- GeTe2O6 (P21/c, No. 14), V_Te: r2SCAN with HSE06 band edges emission width at 300 K (electron capture at charge 0) 0.86 eV
- B2 AlNi (Pm-3m, No. 221), (100) slab, terminated by a half layer of Ni over Al: r2SCAN work function 4.5 eV [expt.: AlNi (CsCl structure (B2), Pm-3m): work function 4.81 eV ((110) face, photoemission low-energy cutoff)]
- CaIr2O6 (Pnma), (010) surface, ending in O over O and 2 Ir: r2SCAN work function 5.3 eV
- AgSbTeO6 (P-31c), (0001) surface, ending in half a plane of Ag over 3 O: r2SCAN tensile surface stress averaged over directions -0.6 N/m